BiNbO4 (Pnna) was studied in r2SCAN+rVV10, where its formation energy equals -2.35 eV per atom. Within r²SCAN, BiLuO3 (No. 156) is found to have a net magnetic moment of 0.00 μB per atom. Ba2Cu2La2O10SiZn (No. 42) was studied in a study of an altermagnet's splitting in HSE06 (with r2SCAN's k-mesh correction) (remark: from a coarse k-mesh), where its mean altermagnetic splitting in HSE06 equals 0.108 eV. Within r2SCAN+U, MnTi2GeO6 (R3) is found to have a calculated least direct gap of 1.78 eV. PbPt5Ru4 (No. 65) was studied in GGA-PBE, where its density equals 16.76 g/cm³, its energy above competing phases equals 49 meV/atom, its cohesive energy equals 5.76 eV/atom and its states at Fermi level equals 0.76 per eV per atom. CsKSn2O3 (R-3m) was studied in GGA-PBE, where its volume equals 25.8 Å³ per atom. Cl9Cs3Zr2 (No. 148) was studied in r2SCAN+rVV10, where its density equals 3.64 g/cm³ and its cohesive energy equals 4.15 eV/atom. lead aluminate (PbAl2O4) (No. 40) was studied in r2SCAN+rVV10, where its volume equals 13.9 Å³ per atom. Experiment gives PbAl2O4 (Ama2) a volume of 14.14 Å³/atom (diffraction). MnO5PV (No. 15) was studied in r2SCAN+U, where its formation energy equals -2.47 eV per atom. CGaHf3 (No. 221) was studied in GGA-PBE, where its formation energy equals -0.47 eV per atom. Mn2O7Sr4 (No. 38) was studied in r2SCAN+U (remark: the magnetic order is undecided), where its net magnetic moment equals 0.62 μB per atom. Within r²SCAN, alpha-cesium antimony chloride (No. 164) is found to have a density of 3.37 g/cm³ and a cohesive energy of 2.99 eV/atom. Within r2SCAN+rVV10, Ba4Bi4NaTl (No. 23) is found to have a volume of 40.4 Å³ per atom. Within r2SCAN+U, Ni4O12Sr3 (No. 187) (remark: the magnetic order is undecided) is found to have a net magnetic moment of 0.11 μB per atom. As4O12Si3 (No. 146) was studied in GGA-PBE, where its calculated least direct gap equals 4.86 eV. BaCu2Se4Zr (No. 28) was studied in HSEsol, where its calculated least direct gap equals 2.25 eV, its density equals 5.08 g/cm³ and its energy above competing phases equals 73 meV/atom.